Simulation summary

CoPdNi2 in I-4m2 / EAM (force field) / isotropic shear modulus μ (Hill approximation): 56.90 GPa / isotropic Young's modulus in the Voigt–Reuss–Hill (VRH) scheme: 152.6 GPa / single-crystal elastic constant C11: 198.2 GPa / single-crystal elastic constant C12: 143.1 GPa / single-crystal elastic constant C13: 138.8 GPa / single-crystal elastic constant C33: 205.1 GPa
NbSiC2 in P3m1 / PET-OMat-S (machine-learned potential) / isotropic shear modulus μ (Hill approximation): 61.94 GPa / isotropic Young's modulus in the Voigt–Reuss–Hill (VRH) scheme: 167.3 GPa / single-crystal elastic constant C11: 316.4 GPa / single-crystal elastic constant C12: 100.9 GPa / single-crystal elastic constant C13: 118.0 GPa / single-crystal elastic constant C33: 380.1 GPa
MgCd2Zn2S5 in R3m / MACE-MPA-0 (machine-learned potential) / isotropic shear modulus μ (Hill approximation): 19.91 GPa / isotropic Young's modulus in the Voigt–Reuss–Hill (VRH) scheme: 53.49 GPa / single-crystal elastic constant C11: 89.22 GPa / single-crystal elastic constant C12: 40.55 GPa / single-crystal elastic constant C13: 36.49 GPa / single-crystal elastic constant C33: 105.8 GPa
diamond cubic Si / PBEsol / isotropic shear modulus μ (Hill approximation): 61.62 GPa / isotropic Young's modulus in the Voigt–Reuss–Hill (VRH) scheme: 151.6 GPa / single-crystal elastic constant C11: 156.4 GPa / single-crystal elastic constant C12: 62.38 GPa / single-crystal elastic constant C44: 73.84 GPa [expt.: shear modulus 66.6 GPa (isotropic aggregate from single-crystal data), Young's modulus 160 GPa (roughly), C11 165.8 GPa (diamond cubic, single crystal, 298 K, p-type, 410 ohm cm), C12 63.9 GPa (diamond, single crystal, pure), C44 79.51 GPa (298 K)]
TiWNi2 in P4/mmm / PET-OMat-S (machine-learned potential) / isotropic shear modulus μ (Hill approximation): 70.03 GPa / isotropic Young's modulus in the Voigt–Reuss–Hill (VRH) scheme: 187.2 GPa / single-crystal elastic constant C11: 315.4 GPa / single-crystal elastic constant C12: 132.9 GPa / single-crystal elastic constant C13: 136.4 GPa / single-crystal elastic constant C33: 280.6 GPa
Mg5S3Se2 in R3m / PET-MAD-S 1.6 (machine-learned potential) / isotropic shear modulus μ (Hill approximation): 19.09 GPa / isotropic Young's modulus in the Voigt–Reuss–Hill (VRH) scheme: 51.13 GPa / single-crystal elastic constant C11: 81.40 GPa / single-crystal elastic constant C12: 43.47 GPa / single-crystal elastic constant C13: 34.61 GPa / single-crystal elastic constant C33: 89.01 GPa
TiWCu2 in P4/mmm / MACE-MPA-0 (machine-learned potential) / isotropic shear modulus μ (Hill approximation): 56.87 GPa / isotropic Young's modulus in the Voigt–Reuss–Hill (VRH) scheme: 151.6 GPa / single-crystal elastic constant C11: 254.6 GPa / single-crystal elastic constant C12: 127.1 GPa / single-crystal elastic constant C13: 120.2 GPa / single-crystal elastic constant C33: 159.7 GPa
Ti3Nb3SnSb in R3 / PET-OMat-S (machine-learned potential) / isotropic shear modulus μ (Hill approximation): 35.78 GPa / isotropic Young's modulus in the Voigt–Reuss–Hill (VRH) scheme: 98.32 GPa / single-crystal elastic constant C11: 176.4 GPa / single-crystal elastic constant C12: 102.8 GPa / single-crystal elastic constant C13: 111.6 GPa / single-crystal elastic constant C33: 163.9 GPa
Fe3Co4PtPd4 in Pmm2 / EAM (force field) / isotropic shear modulus μ (Hill approximation): 56.36 GPa / isotropic Young's modulus in the Voigt–Reuss–Hill (VRH) scheme: 153.4 GPa / Poisson's ratio (Hill): 0.361 / polycrystalline P-wave velocity: 4.847 km/s / polycrystalline transverse sound velocity: 2.262 km/s / θ_D^el: 323.6 K
Cu5Hg in P3m1 / PET-OMAD-S (machine-learned potential) / isotropic shear modulus μ (Hill approximation): 33.62 GPa / isotropic Young's modulus in the Voigt–Reuss–Hill (VRH) scheme: 92.98 GPa / single-crystal elastic constant C11: 181.8 GPa / single-crystal elastic constant C12: 130.3 GPa / single-crystal elastic constant C13: 92.65 GPa / single-crystal elastic constant C33: 197.0 GPa
WVO4 in I-4m2 / PET-OMat-S (machine-learned potential) / isotropic shear modulus μ (Hill approximation): 52.64 GPa / isotropic Young's modulus in the Voigt–Reuss–Hill (VRH) scheme: 142.8 GPa / single-crystal elastic constant C11: 321.4 GPa / single-crystal elastic constant C12: 160.2 GPa / single-crystal elastic constant C13: 98.84 GPa / single-crystal elastic constant C33: 200.2 GPa
CoIrRu2CuAl5 in Pm / SevenNet-0 (machine-learned potential) / isotropic shear modulus μ (Hill approximation): 50.86 GPa / isotropic Young's modulus in the Voigt–Reuss–Hill (VRH) scheme: 139.2 GPa / Poisson's ratio (Hill): 0.369 / polycrystalline P-wave velocity: 5.449 km/s / polycrystalline transverse sound velocity: 2.484 km/s / θ_D^el: 353.4 K
Ir3In in Pm-3m / MACE-MPA-0 (machine-learned potential) / isotropic shear modulus μ (Hill approximation): 98.55 GPa / isotropic Young's modulus in the Voigt–Reuss–Hill (VRH) scheme: 261.1 GPa / single-crystal elastic constant C11: 334.3 GPa / single-crystal elastic constant C12: 204.8 GPa / single-crystal elastic constant C44: 130.6 GPa / Poisson's ratio (Hill): 0.325
HfZrSe2Te2 in P2/m / MACE-MPA-0 (machine-learned potential) (remark: doubtful: it relaxed to a cell whose proportions differ from the given one's by over 8%) / isotropic shear modulus μ (Hill approximation): 8.31 GPa / isotropic Young's modulus in the Voigt–Reuss–Hill (VRH) scheme: 19.46 GPa / Poisson's ratio (Hill): 0.171 / polycrystalline P-wave velocity: 1.915 km/s / polycrystalline transverse sound velocity: 1.206 km/s / θ_D^el: 123.1 K
Pd2GeSi in P21/m / MACE-MPA-0 (machine-learned potential) / isotropic shear modulus μ (Hill approximation): 49.85 GPa / isotropic Young's modulus in the Voigt–Reuss–Hill (VRH) scheme: 132.0 GPa / Poisson's ratio (Hill): 0.324 / polycrystalline P-wave velocity: 4.784 km/s / polycrystalline transverse sound velocity: 2.439 km/s / θ_D^el: 326.1 K
Si2CO2 in I-4m2 / MACE-MPA-0+D3(BJ) (machine-learned potential) (remark: doubtful: it relaxed to a cell whose proportions differ from the given one's by over 8%) / isotropic shear modulus μ (Hill approximation): 35.92 GPa / isotropic Young's modulus in the Voigt–Reuss–Hill (VRH) scheme: 93.35 GPa / single-crystal elastic constant C11: 306.0 GPa / single-crystal elastic constant C12: -9.12 GPa / single-crystal elastic constant C13: 22.36 GPa / single-crystal elastic constant C33: 95.46 GPa
Sr2GaBiO6 in Fm-3m / PET-OMat-S (machine-learned potential) / isotropic shear modulus μ (Hill approximation): 69.62 GPa / isotropic Young's modulus in the Voigt–Reuss–Hill (VRH) scheme: 176.4 GPa / single-crystal elastic constant C11: 222.6 GPa / single-crystal elastic constant C12: 77.95 GPa / single-crystal elastic constant C44: 67.87 GPa / Poisson's ratio (Hill): 0.267
RbSb2 in Fd-3m / PET-OMAD-S (machine-learned potential) / isotropic shear modulus μ (Hill approximation): 17.44 GPa / isotropic Young's modulus in the Voigt–Reuss–Hill (VRH) scheme: 44.92 GPa / single-crystal elastic constant C11: 56.89 GPa / single-crystal elastic constant C12: 24.55 GPa / single-crystal elastic constant C44: 18.33 GPa / Poisson's ratio (Hill): 0.288
Sn2Si in P3m1 / PBE (remark: doubtful) / isotropic shear modulus μ (Hill approximation): 15.50 GPa / isotropic Young's modulus in the Voigt–Reuss–Hill (VRH) scheme: 41.88 GPa / single-crystal elastic constant C11: 68.24 GPa / single-crystal elastic constant C12: 49.01 GPa / single-crystal elastic constant C13: 21.85 GPa / single-crystal elastic constant C33: 98.76 GPa
Li2MgGeO4 in C2/m / PBEsol / isotropic shear modulus μ (Hill approximation): 71.46 GPa / isotropic Young's modulus in the Voigt–Reuss–Hill (VRH) scheme: 177.1 GPa
Y2MnFeO6 in P-6m2 / PET-OMat-S (machine-learned potential) (remark: not the ground state) / isotropic shear modulus μ (Hill approximation): 69.00 GPa / isotropic Young's modulus in the Voigt–Reuss–Hill (VRH) scheme: 180.4 GPa / single-crystal elastic constant C11: 230.7 GPa / single-crystal elastic constant C12: 109.1 GPa / single-crystal elastic constant C13: 123.2 GPa / single-crystal elastic constant C33: 231.2 GPa
VFeB in P-62m / MACE-MPA-0 (machine-learned potential) / isotropic shear modulus μ (Hill approximation): 131.8 GPa / isotropic Young's modulus in the Voigt–Reuss–Hill (VRH) scheme: 329.2 GPa / single-crystal elastic constant C11: 415.7 GPa / single-crystal elastic constant C12: 129.1 GPa / single-crystal elastic constant C13: 155.9 GPa / single-crystal elastic constant C33: 277.1 GPa
Ga6Al2NP7 in Pm / GFN1-xTB (tight binding) / isotropic shear modulus μ (Hill approximation): 38.57 GPa / isotropic Young's modulus in the Voigt–Reuss–Hill (VRH) scheme: 97.80 GPa / Poisson's ratio (Hill): 0.268 / Vickers hardness H_V from an empirical formula: 5.824 GPa / polycrystalline P-wave velocity: 5.914 km/s / polycrystalline transverse sound velocity: 3.330 km/s
KAs2 in Fd-3m / MACE-MPA-0 (machine-learned potential) / isotropic shear modulus μ (Hill approximation): 19.34 GPa / isotropic Young's modulus in the Voigt–Reuss–Hill (VRH) scheme: 51.56 GPa / single-crystal elastic constant C11: 77.05 GPa / single-crystal elastic constant C12: 38.78 GPa / single-crystal elastic constant C44: 19.47 GPa / Poisson's ratio (Hill): 0.333